With mBJ, we obtain for GeSiO4 [Cmmm] (+1% biaxial strain in the (100) plane) a calculated Eg of 4.53 eV.
Calculations on Ba2GaNbO6 [Pmm2] with GGA-PBE yield a calculated density of 6.486 g/cm³, a mean nearest-neighbour distance of 2.141 Å, a unit-cell parameter a of 4.050 Å, a unit-cell edge length b of 8.259 Å, a unit-cell parameter c of 4.082 Å and an average Nb-site bond length (5 nearest neighbors) of 1.984 Å.
With GGA-PBEsol, we obtain for MnN2Si [Cm] (-3% axial strain in the [001] direction) a V/N of 9.3 Å³ per atom. Experiment gives unstrained MnN2Si (Pna21) a volume of 10.89 Å³/atom (diffraction).
Calculations on CuAl2-type FeZr2 (+3.38% shear deformation between [001] and [110]) with rev-vdW-DF2 yield a calculated Eg of 0.00 eV. Measurements on unstrained FeZr2 (C16, I4/mcm) find a band gap of 0 eV (a metal, no gap).
Calculations on HfTiO4 [Pc] with PET-OMat-S (machine-learned potential) yield a V/N of 11.0 Å³ per atom.
With PBE+U, we obtain for MnNiO8P2 [P21/m] an enthalpy of formation of -2.21 eV atom⁻¹.
With GGA-PBEsol, we obtain for ordered Hf0.5Zr0.5O2 [Pmmn] (+1% (001) biaxial strain) a first-shell Zr bond distance (max.) of 2.082 Å and a lattice strain Δd/d0 of the (001) planes of -0.396 %.
With r²SCAN, we obtain for ordered Mg0.5Zn0.5O [Cm] a unit-cell parameter a of 10.68 Å, a unit-cell edge length b of 3.233 Å, a unit-cell parameter c of 9.077 Å, a calculated density of 4.273 g/cm³, a mean nearest-neighbour distance of 1.966 Å and a β (conventional cell) of 115.1 °.
With Tersoff (force field), we obtain for 4H-SiC [P63mc] (-0.5% biaxial strain in the (10-10) plane) a V/N of 10.0 Å³ per atom. Experimentally, unstrained SiC (R3m) has a volume of 10.36 Å³/atom (diffraction).
With rSCAN, we obtain for bcc Fe [Im-3m] a magnetization M of 2.62 Bohr magnetons per atom. When Fe (Im-3m) is measured, the saturation moment per atom is 2.2 μB (bulk).
Calculations on Mn3S2Te [P3m1] with SevenNet-0 (machine-learned potential) (remark: not the ground state) yield an elastic modulus C44 of 14.32 GPa, a ν_VRH of 0.374, an aggregate compressional wave velocity VP of 4.404 km/s, a polycrystalline shear wave velocity of 1.976 km/s and an elastic Debye temperature θD of 226.0 K.
Calculations on GeO6Si2 [C222] with GGA-PBE yield a calculated Eg of 4.31 eV.
With DFT-LDA, we obtain for ordered Mg0.5Cd0.5S [P3m1] a unit-cell parameter a of 4.029 Å, a unit-cell parameter c of 6.506 Å, a calculated density of 3.646 g/cm³, a mean nearest-neighbour distance of 2.443 Å, a min. Cd–1NN distance of 2.483 Å and a first-shell Cd bond distance (max.) of 2.494 Å.
Calculations on AgBr3Li2 [C2/m] with SevenNet-0+D3(BJ) (machine-learned potential) (remark: without LO-TO splitting) yield a highest phonon wavenumber at q = 0 (without LO–TO splitting) of 248 cm⁻¹.
With GGA-PBEsol, we obtain for Co3Pd [P-6m2] a magnetization M of 1.34 Bohr magnetons per atom.
With GGA-PBE, we obtain for Cu2ZnSnSe4 [Amm2] a V/N of 24.0 Å³ per atom. As measured, Cu2ZnSnSe4 (I-42m) has a volume of 22.93 Å³/atom (diffraction).
With GGA-PBEsol, we obtain for delafossite ScCuO2 [R-3m] (+2.25% shear strain between [11-20] and [1-100]) a lowest zone-center optical phonon frequency (negative if imaginary) of 131.7 cm⁻¹, a mean high-frequency relative permittivity of 6.069 and a direction-averaged n(0) of 2.464.
Calculations on BaO6PbZr2 [P4/mmm] (+2% axial strain in the [100] direction) with HSE yield a calculated smallest direct gap of 4.718 eV.
With WC, we obtain for F6Rb2Si [Fm-3m] (+1% axial strain in the [111] direction) a strain energy of -0.027 meV per atom and a σ (uniaxial, tension positive) of 0.090 GPa.
Calculations on GaGe2SbSe5 [P3m1] with r²SCAN (remark: doubtful: it includes the strain energy of another functional's geometry) yield an enthalpy of formation of -0.27 eV atom⁻¹.
Calculations on Ni3Cu3In2 [Pmm2] with r2SCAN+rVV10 (remark: doubtful: it includes the strain energy of another functional's geometry) yield an enthalpy of formation of -0.05 eV atom⁻¹.
With MACE-MPA-0 (machine-learned potential), we obtain for B2 AlPd [Pm-3m] (+0.5% (110) biaxial strain) a V/N of 14.4 Å³ per atom.
Calculations on CuAu-ordered Ga0.5Al0.5N [P-4m2] with DFT-LDA yield a calculated Eg of 2.97 eV.
Calculations on RhCu [Cmmm] (at 6 GPa) with GGA-PBE yield an electronic density of states near the Fermi level (within about 0.2 eV) of 1.257 states/eV per atom and a mean Fermi speed of 3.477 10⁵ m/s.
Calculations on As6GaIn5 [P31m] with mBJ yield a conduction-band effective mass of 0.05 m_0.
With GGA-PBE, we obtain for O4SiZr [Cmmm] a calculated density of 4.810 g/cm³, a mean nearest-neighbour distance of 1.867 Å, a unit-cell parameter a of 6.414 Å, a unit-cell edge length b of 6.613 Å, a unit-cell parameter c of 2.984 Å and an average Zr-site bond length (6 nearest neighbors) of 2.087 Å. When O4SiZr (zircon (high), I41/amd) is measured, the density is 4.68 g/cm³.
Calculations on Fe2HfO6Sr [R3] (+2% (0001) biaxial strain) with mBJ yield a largest local magnetic moment (spin contribution) of 4.035 Bohr magnetons.
With GGA-PBEsol, we obtain for Bi2O2Se [I4/mmm] (+1.6% biaxial strain in the (110) plane) a lattice strain Δd/d0 of the (110) planes of -0.892 %.
Calculations on Cl2Se3 [P21/c] (-1.2% axial strain in the [100] direction) with PET-MAD-S 1.6+D3(BJ) (machine-learned potential) yield a strain energy of 0.285 meV per atom and a σ (uniaxial, tension positive) of -0.294 GPa.
With PBE0@PBE, we obtain for In2GaAlO6 [P-6m2] (+2.4% biaxial strain in the (0001) plane) a calculated Eg of 3.96 eV.
With MACE-MPA-0 (machine-learned potential), we obtain for alpha-NiS (biaxially strained by +2% in the (0001) plane, cell otherwise fixed) a lowest zone-center optical phonon frequency (negative if imaginary) of 51.70 cm⁻¹.
Calculations on O3-CrNaO2 [R-3m] with GGA-PBEsol (remark: not the ground state) yield a lowest zone-center optical phonon frequency (negative if imaginary) of 186.6 cm⁻¹.